MgO₄SnZn (Imma), biaxial ε∥ = +2%, (001) plane; PBEsol; electron effective mass 0.27 m_e
Pb2Hg2S3Se (P3m1), at 4.5 GPa; PBEsol; electron effective mass 0.14 m_e
AgCo₂ (P3̄m1), lattice parameters set to Co₂Pd values; PBE; mean distance to the nearest neighbour 2.452 Å; mean distance from the Ag site to its 12 nearest neighbours 2.670 Å
AsCu₃P (P6̄m2); rev-vdW-DF2; density of states within about 0.2 eV of the Fermi level 0.759 states/eV per atom
stannite copper cadmium tin selenide (I4̄2m), biaxial ε∥ = +1%, (001) plane; PBEsol; energy relative to the unstrained cell 0.664 meV/atom
GeNi₈Si₇ (Pm), under uniaxial strain of +1.2% in the [001] direction; PBE; volume 12 Å³/atom
Al₂As₃In₄Sb₃ (P3m1), under uniaxial strain of +1.6% in the [112̄0] direction; PET-OMat-S (machine-learned potential); energy relative to the unstrained cell 1.441 meV/atom; uniaxial stress, positive in tension 0.951 GPa
CdCu₃O₈Sn₂ (Imm2); PBEsol; density 6.526 g/cm³; mean distance to the nearest neighbour 2.018 Å; lattice constant a 5.785 Å; lattice constant b 6.190 Å; lattice constant c 9.500 Å; mean distance from the Cu site to its first shell of neighbours 2.112 Å
C₂NNbTi₂ (I4mm); PBEsol; density of states within about 0.2 eV of the Fermi level 0.349 states/eV per atom
zinc telluride (ZnTe); MACE-MPA-0 (machine-learned potential); bulk modulus 46 GPa [measured: bulk modulus 51 GPa]
La₃N₃O₄Sn₂ (Immm); MACE-MPA-0 (machine-learned potential); formation energy -1.8 eV/atom
AlGa₃Sb₄ (R3m), under uniaxial strain of -1% in the [0001] direction; PET-OMat-S (machine-learned potential); energy relative to the unstrained cell 0.847 meV/atom; uniaxial stress, positive in tension -0.891 GPa
As₄Sn₃ (Fd3̄m); PET-MAD-S 1.6 (machine-learned potential); formation energy 0.1 eV/atom
AlGaP₂ (P4̄m2); LDA; lowest optical phonon at the zone centre (negative if imaginary) 119.2 cm⁻¹; mean electronic relative permittivity 9.482
BaSi₂Zn₂ (Imm2); PBE; density 5.112 g/cm³; mean distance to the nearest neighbour 2.752 Å; lattice constant a 4.475 Å; lattice constant b 4.502 Å; lattice constant c 10.46 Å; mean distance from the Ba site to its 16 nearest neighbours 3.437 Å
F₂HfN₂Zr (P4̄m2); GW (G₀W₀@PBE); computed band gap 4.7 eV
B2 MoTa; LDA (remark: doubtful: the average over energy may be far from the value at the Fermi level itself, and can even change the other way); density of states within about 0.4 eV of the Fermi level 0.775 states/eV per atom
Cd₂MnO₄ (Fmmm), 5 GPa; LDA; magnetic moment 0.0 μB/atom
Au₃CsSe₂ (P3̄m1), lattice parameters set to RbAu₃Se₂ values; PBE; bulk modulus 12 GPa
B₄GaP₅ (Imm2), 0.5 GPa; PBE; volume 13 Å³/atom
HfN₂Nb (Pmmn); PBEsol; density 11.41 g/cm³; mean distance to the nearest neighbour 2.210 Å; lattice constant a 3.034 Å; lattice constant b 5.451 Å; lattice constant c 5.269 Å; mean distance from the Nb site to its 6 nearest neighbours 2.203 Å
AgCd₂FeTe₄ (Cm); r2SCAN (remark: doubtful: it includes the strain energy of another functional's geometry); formation energy -0.3 eV/atom
CoCu3Al3 (R3m), +2.4% biaxial strain in the (0001) plane; PBEsol; volume 13 Å³/atom
V2WMoTe8 (P3m1), -1% biaxial strain in the (0001) plane; rev-vdW-DF2; strain normal to the (0001) plane 0.737 %